Calculated properties

ordered Si₀.₅Ge₂.₅P₄ (Pm, No. 6) by PET-MAD-S 1.6 (machine-learned potential) (remark: without LO-TO splitting) => highest phonon wavenumber at q = 0 (without LO–TO splitting) 507 1/cm
FePt₃Si₄ (R3, No. 146) by SevenNet-l3i5 (machine-learned potential) => mean atomic volume 13.9 Å3/atom
InAlS₃ (P6₃/mmc, No. 194), +0.5% [11-20] uniaxial strain by PBEsol (remark: without LO-TO splitting) => highest phonon wavenumber at q = 0 (without LO–TO splitting) 448 1/cm
CuAlI4, sheet by GLLB-SC => calculated band gap 2.10 eV
LaPd2Ge2 (I4/mmm) by LDA => mean atomic volume 18.6 Å3/atom
HfSiO₄ (hafnium silicate) (P2, No. 3) by HSE06@PBE => calculated band gap 6.42 eV [lab value: HfSiO4 (amorphous): band gap = 6.0 eV]
La3Ru6Fe2C6 (Fmmm) by PBE => largest atomic spin magnetic moment 0.000 μ_B
K₂PbSiTe₄ (C2/m, No. 12), (001) in-plane biaxial strain of -0.75% by MACE-MPA-0 (machine-learned potential) => E_strain 0.580 meV atom⁻¹, mean in-plane normal stress in the tension-positive convention -0.371 GPa
BaNCTeCl (P2₁/m, No. 11) by PBE (remark: doubtful) => harmonic average of the effective mass of holes over crystal directions 1.710 mₑ
ordered InSe₀.₅S₀.₅, two-dimensional crystal by HSEsol (remark: doubtful) => conduction band minimum below the vacuum level 4.33 eV
RuBiO3 (R-3) by PBE+D3(BJ) => largest atomic spin magnetic moment 0.647 μ_B
CsPbCl₃ (cesium lead chloride) (Amm2, No. 38) by r2SCAN (remark: doubtful: it includes the strain energy of another functional's geometry) => ΔE (vs. Pm-3m phase) -7.29 meV atom⁻¹
AgBr (F-43m) by PBE => calculated band gap 1.13 eV [lab value: AgBr (Fm-3m): band gap = 2.69 eV]
WAs₂ (tungsten diarsenide) (C2/m, No. 12) by MACE-MPA-0 (machine-learned potential) => mean atomic volume 17.4 Å3/atom
Li₂NiCuO₄ (I-4m2, No. 119) by PBE+U => calculated band gap 0.00 eV
Cu₂Se (copper(I) selenide) (Pn-3m, No. 224) by PBE => mean atomic volume 24.2 Å3/atom [lab value: Cu2Se (F-43m): volume = 16.60 Å³/atom (diffraction)]